Calculated properties

vacancy-ordered double perovskite Cs2PbCl6 (110), 11.5 Å film | HSE06@PBE | ionization potential 8.29 eV
zinc-blende CdTe, Hg replacing Cd, 1 in 16 | DFT-LDA | lattice constant a 6.424 Å | mean distance from the doped site to its 4 nearest neighbours 2.793 Å | change in volume per atom 0.094 %
ordered Sn0.1Si0.4Ge0.5 in I-4 | DFT-LDA | shear modulus (Hill average) 53.04 GPa | Young's modulus (Hill average) 130.1 GPa | elastic constant C11 140.4 GPa | elastic constant C12 43.52 GPa
sudburyite (PdSb), (10-10) slab, 10.6 Å film | DFT-LDA | work function 4.79 eV
Rb4AgFeF8 in C2/m, neutral Ag antisite on the Rb site (site 1 of 2), 28-atom cell | r2SCAN meta-GGA (remark: not the ground state; doubtful: the moment doesn't fit the electron count, so bands are partly filled on this k-mesh) | net spin moment of the cell 9.837 μB | largest spin moment on one atom 3.941 μB
ordered Ga0.4Al0.6P0.4As0.6 (100) in Imm2, 6.0 Å film | PBE+D3(BJ) | theoretical band gap 0.41 eV
B2 MgAu (110) in Pm-3m, 16.1 Å film | PBE+D3 | work function 4.14 eV
CsGeI3 in R3m, neutral Cs monovacancy, 45-atom cell, from the pure elements | PBEsol+D3 (remark: doubtful: it includes the strain energy of another functional's geometry) | formation energy 4.27 eV
beta-Ge3N4 in P6_3/m, neutral N monovacancy (site 2 of 2), 28-atom cell | PBE+D3 (remark: doubtful: the moment doesn't fit the electron count, so bands are partly filled on this k-mesh) | theoretical widest gap near the Fermi level 1.098 eV | theoretical gap between filled and empty levels 0.000 eV
Ga3AsSb2 in I-4m2, (100) surface, 8.4 Å film | GGA-PBEsol | electron affinity 4.15 eV
δ′-Ti2N in I4_1/amd | GGA-PBE | formation energy -1.29 eV/atom [expt.: Ti2N (P42/mnm): formation enthalpy -397.4 kJ/mol (handbook value quoted as experimental)]
ordered Cd0.5Zn0.5Se0.75Te0.25 (010) in Cm, 6.3 Å film | PBE0@PBE | electron affinity 3.19 eV
In2CTe in R3m | PBE+D3(BJ) | theoretical band gap 0.00 eV
In3AsSb2 (100) in I-4m2, 6.8 Å film | GGA-PBEsol | surface energy 0.49 J/m2
Si4C (11-20) in R3m, 7.0 Å film | GGA-PBEsol | density of states within about 0.2 eV of the Fermi level 0.179 states/eV per atom
MoSe2, sheet, under -1% of biaxial strain in its plane | GGA-PBE | ionization potential 5.27 eV